r²SCAN gives a neutral vacant arsenic site in Ca2MgPAs [Cmc21, #36] (30-site supercell) a total spin moment ms of the cell of 1 Bohr magnetons and a maximum spin magnetic moment on a single atom of 0.081 Bohr magnetons. BEEF-vdW predicts that a two-dimensional crystal of HgI2 has an ionisation energy of 6.66 eV. OFR2 gives a neutral vacant sulfur site in La3SO3 [R-3, #148] (28-site supercell) a calculated largest energy gap near the Fermi level of 2.338 eV and a calculated HOMO-LUMO gap of 0.242 eV. rev-vdW-DF2 predicts that TeSe5(100) surface [C2, #5] (thickness t = 21.1 Å) (remark: doubtful: it includes the strain energy of another functional's geometry) has a specific surface energy of 0.47 J/m^2. DSH gives skippenite (Bi2Se2Te) [R-3m] a calculated largest energy gap near the Fermi level of 1.162 eV and a calculated HOMO-LUMO gap of 1.162 eV. Experimentally, Bi2Se2Te (alloy, R-3m) has a band gap of 0.25 eV (ARPES at 10-80 K). r²SCAN predicts that Nb5Ru6Pt(001) surface [Immm, #71] (thickness t = 12.7 Å) has an average nearest-neighbor distance of 2.612 Å, a slab thickness between the outermost nuclei of 11.15 Å and a minimum atomic pair distance r_min of 2.478 Å. rVV10 gives PtTeSe4 [P-1, #2] a modulus of rigidity (Hill average) of 14.09 GPa, a Young's modulus (Voigt–Reuss–Hill average) of 37.56 GPa and a polycrystalline Poisson's ratio ν (Hill average) of 0.333. r²SCAN gives a neutral Mg vacancy (14-fold site) in Mg3Pd4Sb [R-3m] (32-atom cell, from the pure elements) a defect formation enthalpy ΔHf of 2.01 eV. PBEsol gives the (100) surface of RuIr4 [I4/m] (9.0 Å film) a N(E) within ~0.2 eV of EF of 1.215 states/eV per atom. HSE06 gives RhNiCu2(100) surface [I-4m2, #119] (thickness t = 5.5 Å) a calculated energy band gap of 0.00 eV. M08-SO gives mercury at the cadmium position in Cd2MnSbO6 [C2/m, #12] (1 out of 8) (remark: not the ground state) a calculated largest energy gap near the Fermi level of 5.823 eV, a calculated HOMO-LUMO gap of 5.823 eV, a total spin moment ms of the cell of 16 Bohr magnetons and a maximum spin magnetic moment on a single atom of 3.962 Bohr magnetons. HSE06 predicts that ordered Mg0.2Hg0.8S0.2Te0.8(100) surface [I-4m2, #119] (thickness t = 9.1 Å) has an E_vac − E_CBM of 4.31 eV.